Calculated properties

Calculations on PbMg2Cl6 (space group P-31m) (-1.5% biaxial strain parallel to (0001)) with HSE06 yield a lattice constant a of 6.399 Å, a lattice constant c of 6.367 Å, a density of 3.446 g/cm³, a mean distance to the nearest neighbour of 2.538 Å, a shortest distance from Mg to its first shell of neighbours of 2.491 Å and a longest distance from Mg to its first shell of neighbours of 2.491 Å.
Calculations on MnCdNa2Cl6 (space group R3) with PBEsol yield a lattice constant a of 6.746 Å, a lattice constant c of 17.60 Å, a density of 3.060 g/cm³ and a mean distance to the nearest neighbour of 2.559 Å.
Calculations on ordered Na0.75Li0.25O (space group Amm2) with HSE06 yield a lattice constant a of 3.960 Å, a lattice constant b of 7.865 Å, a lattice constant c of 7.166 Å, a density of 2.082 g/cm³ and a mean distance to the nearest neighbour of 1.822 Å.
With r2SCAN+D3(BJ), we obtain for Sc2S2Se (space group R-3m) a lattice constant a of 3.777 Å, a lattice constant c of 27.05 Å, a density of 3.474 g/cm³ and a mean distance to the nearest neighbour of 2.549 Å.
Measurements on WCa3O6 (P21/c) find a = 5.546, b = 5.809 Å (powder X-ray diffraction, on the paper's own axes). With HSE06, we obtain for WCa3O6 (space group P21/c) (under 1.5 GPa pressure) a lattice constant a of 5.523 Å, a lattice constant b of 5.802 Å, a lattice constant c of 9.688 Å, a density of 5.193 g/cm³, a mean distance to the nearest neighbour of 2.032 Å and a shortest distance from O to its first shell of neighbours of 1.909 Å.
Calculations on CuLi7 (space group Cmmm) with r²SCAN (remark: doubtful) yield a lattice constant a of 7.656 Å, a lattice constant b of 12.93 Å and a lattice constant c of 2.946 Å.
Calculations on Sn4CuPd (space group P4/mmm) (uniaxial strain ∥ [001]: -0.75%) with r²SCAN yield a lattice constant a of 4.589 Å, a lattice constant c of 6.365 Å, a density of 7.989 g/cm³, a mean distance to the nearest neighbour of 2.786 Å, a shortest distance from Pd to its first shell of neighbours of 2.802 Å and a longest distance from Pd to its first shell of neighbours of 2.802 Å.
With r²SCAN, we obtain for BiInCu2Ni2 (space group P-6m2) a lattice constant a of 4.436 Å, a lattice constant c of 5.333 Å, a density of 10.38 g/cm³ and a mean distance to the nearest neighbour of 2.540 Å.
When C14H30Cl2N4O8 (P1) is measured, a = 6.733, b = 8.652, c = 8.876 Å (single crystal, 298 K, single-crystal XRD, on the paper's own axes). With rVV10, we obtain for C14H30Cl2N4O8 (space group P1) a lattice constant a of 6.678 Å, a lattice constant b of 8.536 Å, a lattice constant c of 8.640 Å, a density of 1.571 g/cm³, a mean distance to the nearest neighbour of 1.164 Å and a shortest distance from Cl to its first shell of neighbours of 1.466 Å.
With r²SCAN, we obtain for GaNiSc2 (space group P4/mmm) a lattice constant a of 3.238 Å, a lattice constant c of 6.562 Å, a density of 5.268 g/cm³ and a mean distance to the nearest neighbour of 2.784 Å.
With r²SCAN, we obtain for Al4N2PAs (space group R3m) (+3.6% biaxial strain in the (11-20) plane) a lattice constant a of 3.563 Å, a lattice constant c of 36.48 Å, a density of 3.097 g/cm³, a mean distance to the nearest neighbour of 2.054 Å, a shortest distance from N to its first shell of neighbours of 1.918 Å and a longest distance from N to its first shell of neighbours of 2.230 Å.
Calculations on C10H6S2 (space group P-1) with HSE06+D3 yield a lattice constant a of 5.798 Å, a lattice constant b of 7.713 Å, a lattice constant c of 9.699 Å, a density of 1.508 g/cm³ and a mean distance to the nearest neighbour of 1.220 Å.
With PBEsol, we obtain for Sr2SiCN4 (space group C2/m) (-1.6% biaxial strain parallel to (001)) a lattice constant a of 11.12 Å, a lattice constant b of 3.923 Å, a lattice constant c of 6.772 Å, a density of 3.168 g/cm³, a mean distance to the nearest neighbour of 1.702 Å and a shortest distance from C to its first shell of neighbours of 1.240 Å.
Calculations on Fe3Si2 (space group R-3m) (-0.75% biaxial strain in the (0001) plane) with PBEsol yield a lattice constant a of 4.797 Å, a lattice constant c of 18.01 Å, a density of 6.210 g/cm³, a mean distance to the nearest neighbour of 2.367 Å, a shortest distance from Si to its first shell of neighbours of 2.357 Å and a longest distance from Si to its first shell of neighbours of 2.446 Å.
Calculations on Rb2LaBiS4 (space group P2/m) (at 2 GPa) with HSE06 yield a lattice constant a of 7.225 Å, a lattice constant b of 4.176 Å, a lattice constant c of 7.917 Å, a density of 4.721 g/cm³, a mean distance to the nearest neighbour of 2.951 Å and a shortest distance from Bi to its first shell of neighbours of 2.827 Å.
With r²SCAN, we obtain for Ti2MgB6 (space group P6/mmm) a lattice constant a of 5.276 Å, a lattice constant c of 3.282 Å, a density of 3.881 g/cm³ and a mean distance to the nearest neighbour of 1.956 Å.
Calculations on Fe3YB4O12 (space group R32) (under 16 GPa pressure) with HSE06 yield a lattice constant a of 9.395 Å, a lattice constant c of 7.214 Å, a density of 4.441 g/cm³, a mean distance to the nearest neighbour of 1.485 Å and a mean distance from the Fe site to its 6 nearest neighbours of 1.957 Å.
With HSE06, we obtain for Lu2YFr3S6 (space group C2/m) (under 1 GPa pressure) a lattice constant a of 6.979 Å, a lattice constant b of 12.09 Å, a lattice constant c of 8.432 Å, a density of 6.317 g/cm³, a mean distance to the nearest neighbour of 2.916 Å and a shortest distance from Y to its first shell of neighbours of 2.758 Å.
In the lab, unstrained Ru2B3 (hexagonal, P63/mmc) shows a = 2.905, c = 12.812 Å and a density of 8.32 g/cm³ (theoretical density). Calculations on Ru2B3 (space group P63/mmc) (+1% biaxial strain parallel to (11-20)) with r²SCAN yield a lattice constant a of 2.927 Å, a lattice constant c of 12.90 Å, a density of 8.209 g/cm³, a mean distance to the nearest neighbour of 2.059 Å, a shortest distance from Ru to its first shell of neighbours of 2.193 Å and a longest distance from Ru to its first shell of neighbours of 2.209 Å.
Calculations on GaAuLaCa (space group F-43m) with r²SCAN yield a lattice constant a of 7.424 Å, a density of 7.234 g/cm³ and a mean distance to the nearest neighbour of 3.215 Å.
As measured, unstrained Ge2As2Te5 (trigonal, P-3m1) has a = 4.084, c = 17.01 Å and a density of 6.3 g/cm³ (X-ray density). With r2SCAN+rVV10, we obtain for Ge2As2Te5 (space group P-3m1) (uniaxial strain ∥ [0001]: +1%) a lattice constant a of 4.108 Å, a lattice constant c of 17.05 Å, a density of 6.220 g/cm³, a mean distance to the nearest neighbour of 2.888 Å, a shortest distance from As to its first shell of neighbours of 2.829 Å and a longest distance from As to its first shell of neighbours of 3.019 Å.
Calculations on Bi2Sr2O2Se3 (space group C2/m) (-1.5% biaxial strain parallel to (001)) with HSE06 yield a lattice constant a of 13.39 Å, a lattice constant b of 4.032 Å, a lattice constant c of 9.628 Å, a density of 6.549 g/cm³, a mean distance to the nearest neighbour of 2.433 Å and a shortest distance from Sr to its first shell of neighbours of 2.455 Å.
Calculations on RhSrBaH5 (space group Imm2) (uniaxial strain ∥ [100]: -1.2%) with HSE06 yield a lattice constant a of 5.312 Å, a lattice constant b of 5.630 Å, a lattice constant c of 7.964 Å, a density of 4.642 g/cm³, a mean distance to the nearest neighbour of 1.953 Å and a shortest distance from Rh to its first shell of neighbours of 1.678 Å.
Experiment gives Ni3Mo (oP8, Pmmn) a = 5.06 Å (on the paper's own axes). Calculations on γ-Ni3Mo (+2.4% biaxial strain parallel to (010)) with r²SCAN yield a lattice constant a of 4.299 Å, a lattice constant b of 4.899 Å, a lattice constant c of 4.525 Å, a density of 9.482 g/cm³, a mean distance to the nearest neighbour of 2.444 Å and a shortest distance from Ni to its first shell of neighbours of 2.438 Å.